NiPtCoFe$_3$ (#38) by EAM (force field) => lowest q = 0 optical phonon frequency ν$_{opt}$ (minus sign if imaginary) 124.0 cm⁻¹
boron monoarsenide (#42), ultrathin sheet, 4L by r2SCAN meta-GGA => electron affinity 4.37 eV
(001)-oriented scheelite-type thorium orthogermanate surface, slab thickness = 14.3 Å by HSE06 hybrid DFT => ionization potential (IP) 7.86 eV
C16 FeZr$_2$ by r2SCAN meta-GGA => cell length a 6.224 Å, lattice constant c 5.750 Å [measured: a = 6.385, c = 5.596 Å (diffraction)]
CaGa4O7 (C2/c), neutral Ga vacancy (site 1 of 2), 24-atom cell by PBE0@PBE (remark: doubtful) => calculated largest energy gap near the Fermi level 2.153 eV
Ca3GeO (Imma) by WC (remark: doubtful: the gap is so narrow that the bands may be crossed or inverted) => calculated bandgap 0.05 eV [measured: band gap = 0.8 eV (powder, diffuse reflectance)]
(001)-oriented rock salt nickelous oxide surface, slab thickness = 4.2 Å by MACE-MPA-0 (machine-learned potential) (remark: not the ground state) => γ$_{surf}$ 1.48 J/m2
aluminium antimonide (#166) by rev-vdW-DF2 => mean atomic volume 23.7 Å³/atom [measured: AlSb (F-43m): volume = 28.86 Å³/atom (diffraction)]
diarsenic tritelluride (#12), ultrathin sheet, 2L by HSE06 hybrid DFT => ionization potential (IP) 5.00 eV
InGaN2 (P3m1), neutral Ga interstitial, 48-atom cell, from the pure elements by SCAN (remark: doubtful: it includes the strain energy of another functional's geometry) => energy of formation 4.94 eV
chlorargyrite (silver monochloride) by DFT (PBE) => highest zone-center phonon frequency of the computed cell 166.4 cm⁻¹
WTiMo2S8 (P-6m2), neutral H interstitial, 36-atom cell by r2SCAN+D3(BJ) => electronic density of states near the Fermi level (within about 0.4 eV) 0.285 states/eV per atom